Computed values

crystal	symmetry	case	method	remark	result	expt.
Fe2Co3Pt	Cmmm	-1.6% biaxial strain in the (100) plane	EAM (force field)	-	volume 11.2 Å³/atom	-
orthorhombic Mg$_{7}$ZnO$_{8}$	Cmmm	[100] axis strained uniaxially by -2.25%	PET-OMAD-S+D3(BJ) (machine-learned potential)	-	energy relative to the unstrained cell 4.884 meV/atom; uniaxial stress, positive in tension -7.747 GPa	-
SnO2	Fddd	-	HSE06@PBE	-	calculated band gap 3.72 eV	SnO2 (P42/mnm): band gap 3.5 eV (n-type electrode)
Sn2GeSiO8	C2	+1.5% biaxial strain in the (100) plane	HSE06@PBE	-	calculated smallest direct gap 4.451 eV	-
PdInSn	Amm2	on the lattice of CuInSn	DFT (PBEsol)	doubtful	density of states within about 0.2 eV of the Fermi level 0.498 states/eV per atom	-
tetragonal Y$_{3}$Si$_{6}$N$_{11}$	P4bm	-1.5% (110) biaxial strain	PET-MAD-S 1.6 (machine-learned potential)	-	volume 11.6 Å³/atom	-
hexagonal Ca$_{2}$SSe	P-6m2	-	DFT (PBEsol)	-	volume 29.3 Å³/atom	-
trigonal VMoN$_{2}$	P-3m1	[0001] axis strained uniaxially by +2%	r2SCAN meta-GGA	-	mean transverse strain -0.473 %	-
orthorhombic PtPdZn$_{2}$	Pmmm	+2% (001) biaxial strain	WC	-	density of states at the Fermi level 0.201 states/eV per atom; mean Fermi velocity 11.07 10⁵ m/s; energy relative to the unstrained cell 10.69 meV/atom; mean in-plane stress, positive in tension 5.750 GPa	-
tetragonal Hf$_{3}$ZrO$_{8}$	P-4m2	+1% (110) biaxial strain	DFT (PBEsol)	-	mean electron mass 1.02 m_e	-
tetragonal perovskite SrTaNO$_{2}$	-	(001) plane strained biaxially by +2.4%, remaining dimensions unchanged	DFT (PBEsol)	-	hole mass (harmonic mean over directions) 0.360 m_e; energy relative to the unstrained cell 17.55 meV/atom; mean in-plane stress, positive in tension 8.979 GPa	-
orthorhombic W$_{2}$S$_{3}$Se	Pmm2	[001] axis strained uniaxially by +1%	GFN1-xTB (tight binding)	-	volume 17.6 Å³/atom	-
GeSe$_{2}$	-	atomically thin sheet	DFT (PBEsol)	-	work function 5.54 eV	-
trigonal Al$_{3}$P$_{2}$As	P3m1	-	DFT (PBE)	-	mean electron mass 0.33 m_e	-
orthorhombic Ti$_{2}$IrNiSi$_{2}$	Pmn2$_{1}$	+3% (100) biaxial strain	DFT (PBEsol)	-	volume 14.0 Å³/atom	-
Ba6ZrSnO2	P4/mmm	-	DFT-LDA	-	density of states within about 0.2 eV of the Fermi level 1.149 states/eV per atom	-
monoclinic MgPdTe$_{4}$	P2$_{1}$/c	-	DFT (PBE)	-	density of states within about 0.4 eV of the Fermi level 0.457 states/eV per atom	-
B1 CrN	-	-	r2SCAN meta-GGA	not the ground state	density of states within about 0.2 eV of the Fermi level 0.372 states/eV per atom; mean Fermi velocity 2.590 10⁵ m/s; spin polarisation near the Fermi level 74.72 %; largest spin moment on one atom 2.860 μB	ordered moment 2.4 μB (for Cr, in the orthorhombic phase below the Néel point, by neutron diffraction)
Sr2ZrSnO6	I4/m	-1.6% uniaxial strain along [001]	DFT (PBEsol)	-	calculated band gap 4.18 eV	-
HfTi2V2N5	Immm	-	r2SCAN meta-GGA	-	density of states within about 0.2 eV of the Fermi level 0.631 states/eV per atom	-
PdNi3Ge2Si2	Pm	-	r2SCAN meta-GGA	-	volume 13.3 Å³/atom	-
rhombohedral Sb$_{2}$Se$_{2}$Te	R3m	+1.5% (0001) biaxial strain	PBE0	doubtful: the step to a band edge, which was taken from another method's bands, may not hold here	calculated band gap 0.56 eV	-
hexagonal LaYSc$_{2}$O$_{6}$	P-6m2	-	DFT (PBE)	-	volume 14.5 Å³/atom	-
ZrTaNbN3	Imm2	+2.4% biaxial strain in the (001) plane	r2SCAN meta-GGA	-	density of states within about 0.2 eV of the Fermi level 0.404 states/eV per atom; mean in-plane stress, positive in tension 10.71 GPa	-